Computed values

1. CsAuF₆ (R-3m, no. 166), -1% biaxial strain in the (0001) plane: PBE0-1/3+SOC calculated energy gap 6.4 eV
2. Rb₆OTe₂ (Fm-3m, no. 225): r²SCAN+D3(BJ)-ATM E_form -1.2 eV atom⁻¹
3. Nb₂TiAu₂ (I4/mmm, no. 139), on the lattice of Nb2VAu2: r2SCAN meta-GGA 300 K lattice-scattering resistivity in the basal plane 30.84 μΩ·cm, c-axis electron-phonon resistivity at 300 K 70.03 μΩ·cm, electron-phonon coupling constant λ 0.630, average distance an electron travels between collisions at 300 K 3.095 nm
4. NaCl-type CdSe, at 2 GPa: DFT (PBEsol) (remark: without LO-TO splitting) maximum zone-center phonon frequency (no LO-TO splitting) 112 cm⁻¹; vs expt.: CdSe (wurtzite, P63mc) at ambient pressure: zone-centre TO phonon = 169 cm⁻¹ (300 K, E1)
5. cubic BaMoO₃, +1% uniaxial strain along [001]: OFR2 mean density of states in a window of roughly ±0.2 eV centred on EF 0.381 states/eV per atom, ΔE vs. the undeformed cell 0.469 meV per atom, longitudinal stress in uniaxial tension (+) or compression (−) 1.699 GPa
6. Y₂InC (R-3m, no. 166): r2SCAN meta-GGA room-temperature resistivity 58 μΩ·cm
7. Pd3Pt5In4 (P-1): HSE06 hybrid DFT volume 17 Å³/atom
8. Mg₃CaO₄ (Cmmm, no. 65): revTPSS volume 11 Å³/atom
9. Ba (Im-3m, no. 229), +1.5% biaxial strain in the (001) plane: DFT-LDA volume 55 Å³/atom; vs expt.: unstrained Ba (Im-3m): volume = 62.50 Å³/atom (5 K, diffraction)
10. MgZn₅ (R32, no. 155): DFT (PBEsol) 300 K lattice-scattering resistivity in the basal plane 11.94 μΩ·cm, c-axis electron-phonon resistivity at 300 K 6.818 μΩ·cm, electron-phonon coupling constant λ 0.449, average distance an electron travels between collisions at 300 K 11.73 nm; vs expt.: MgZn5 (phase not stated): resistivity = 23.697 μΩ cm (polycrystal, 313 K, electrical conductivity, deformed sample)
11. Li₄AgCl₅ (R3m, no. 160), +1% uniaxial strain along [1-100]: PET-MAD-S 1.6 (machine-learned potential) volume 22 Å³/atom
12. Sc₄TiC₄ (I4/m, no. 87): HSE06 hybrid DFT calculated energy gap 0.0 eV